DFT results

With HSE06@PBE, we obtain for the (11-20) surface of ferroelectric LiNbO3 in R3c (10.1 Å film) an E_vac − E_VBM of 8.14 eV.
With AM05, we obtain for tetragonal Hg2SeS in P-4m2 a mean atomic volume of 28.1 Å³/atom.
With PBE, we obtain for a 2D form of Nb4Te3SSe4 (remark: doubtful: it includes the strain energy of another functional's geometry) a mixing enthalpy ΔH_mix with respect to NbSSe and NbTeSe in the same 2D structure of -6.736 meV per atom.
Measurements on SnS (Pnma) find an electron affinity of 3.65 eV (single crystal, 300 K, XPS and IPES). With LDA, we obtain for a (010)-oriented orthorhombic tin monosulfide surface in Pnma (t_film = 10.0 Å) an electron affinity χ of 4.43 eV.
Calculations on a neutral C interstitial defect in tetragonal silver(II) oxide in P4_2/mmc (in the oxygen-rich limit, using a cell of 32 atoms) with PBE (remark: doubtful) yield an E_form of 0.13 eV.
Calculations on a (110)-oriented rock salt indium nitride surface (t_film = 8.2 Å) with PBEsol yield a density of states within about 0.2 eV of the Fermi energy of 0.234 states/eV per atom.
With PBEsol, we obtain for a (100)-oriented orthorhombic CoAgSn2 surface in Pmn2_1 (t_film = 3.9 Å) a density of states within about 0.2 eV of the Fermi energy of 0.764 states/eV per atom.
Calculations on monoclinic Fe4Ni in C2/m with MACE-MPA-0 (machine-learned potential) (remark: without LO-TO splitting) yield a highest phonon wavenumber at q = 0 (without LO–TO splitting) of 248 1/cm.
With MACE-MPA-0 (machine-learned potential), we obtain for tetragonal AlBN2 in P-4m2 a highest Γ-point phonon frequency of the simulation cell of 855.9 1/cm.
Calculations on a (11-20)-oriented rhombohedral InGa3Sb4 surface in R3m (t_film = 6.7 Å) with PET-MAD-S 1.6 (machine-learned potential) yield a surface energy of 0.53 J m⁻².
With PBE, we obtain for a (0001)-oriented hcp nickel surface in P6_3/mmc (t_film = 10.2 Å) a density of states within about 0.2 eV of the Fermi energy of 2.066 states/eV per atom, a spin polarization near EF of -83.22 % and a maximum site-projected spin moment of 0.644 Bohr magnetons.
With SCAN, we obtain for a 2D form of Sn3GeN2Br2 (remark: doubtful) an E_vac − E_VBM of 5.65 eV.
Calculations on monoclinic Co2Cu in C2/m with MACE-MPA-0 (machine-learned potential) yield a bulk modulus K of 161 GPa.
In experiments on RbAu4In2 (I4/mcm), a = 8.835, c = 8.274 Å (293 K, diffraction). Calculations on tetragonal RbAu4In2 in I4/mcm with r2SCAN yield a cell length a of 8.936 Å and a c-axis length of 8.319 Å.
As measured, TiSi2 (Fddd) has a volume of 14.14 Å³/atom (diffraction). With PBE, we obtain for C54 titanium disilicide a mean atomic volume of 14.2 Å³/atom.
In the lab, CaCu5 (P6/mmm) shows a = 5.082, c = 4.078 Å. Calculations on hexagonal CaCu5 in P6/mmm with PBEsol yield a cell length a of 5.029 Å and a c-axis length of 3.986 Å.
With PET-MAD-S 1.6 (machine-learned potential), we obtain for orthorhombic ZrWO4 in F222 a mean atomic volume of 12.8 Å³/atom.
With PBE, we obtain for a neutral Ti vacancy in Ti2AlN MAX phase (pure-element reservoirs, 32-atom supercell) (remark: doubtful: it includes the strain energy of another functional's geometry) an E_form of 3.44 eV.
With PBEsol, we obtain for a Sn dopant on a Ga site in hexagonal Zr3Nb2Ga3 in P6_3/mcm (substituted fraction x = 1/12) a density of states within about 0.4 eV of the Fermi energy of 0.621 states/eV per atom.
With PBE, we obtain for a (10-10)-oriented rhombohedral NiAu surface in R-3m (t_film = 5.7 Å) a surface energy of 1.08 J m⁻².
Calculations on a neutral Se vacancy (next to 4 Cd) in rhombohedral Mg3Cd5Se2Te6 in R3m (pure-element reservoirs, 48-atom supercell) with r²SCAN+D3(BJ) (remark: doubtful: it includes the strain energy of another functional's geometry) yield an E_form of 2.93 eV.
With SevenNet-l3i5 (machine-learned potential), we obtain for MgCdZn2O4 in Pm a bulk modulus K of 114 GPa.
With PBEsol, we obtain for a (11-20)-oriented wurtzite boron nitride surface (t_film = 7.7 Å) (remark: doubtful: it includes the strain energy of another functional's geometry) a surface energy of 2.50 J m⁻².
Calculations on TaAsO5 in P4/nmm with PBE yield a mean atomic volume of 13.3 Å³/atom.
With PBEsol, we obtain for a Pb dopant on a Ga site in orthorhombic GaAlAsSb in Pmm2 (substituted fraction x = 1/8) a ΔE_sub of 1.23 eV.
With PET-OMAD-S (machine-learned potential), we obtain for a (10-10)-oriented trigonal Sc2YN3 surface in P-3m1 (t_film = 11.3 Å) a surface energy of 2.97 J m⁻².
Calculations on monoclinic Ta3WGe4Si4 in Cm with r2SCAN yield a mean atomic volume of 15.0 Å³/atom.
Calculations on a (001)-oriented rock salt lead selenide surface (t_film = 6.1 Å) with PET-OMat-S (machine-learned potential) yield a surface energy of 0.10 J m⁻².
Calculations on a neutral Mo vacancy (next to 3 S and 3 Te) in trigonal WMoS2Te2 in P3m1 (pure-element reservoirs, 36-atom supercell) with PBEsol (remark: doubtful: it includes the strain energy of another functional's geometry) yield an E_form of 3.63 eV.
Calculations on a (001)-oriented tetragonal PdAu2 surface in I4/mmm (t_film = 5.9 Å) with PBE (remark: doubtful) yield a density of states within about 0.2 eV of the Fermi energy of 0.442 states/eV per atom.
With LDA, we obtain for P substituting for S (next to 3 W) in NbWS4 in P-6m2 (25% P) a density of states within about 0.4 eV of the Fermi energy of 0.174 states/eV per atom.
Calculations on orthorhombic CoNi2Si6 in Immm with PBEsol yield a cell length a of 3.775 Å, a b of 5.346 Å and a c-axis length of 11.34 Å.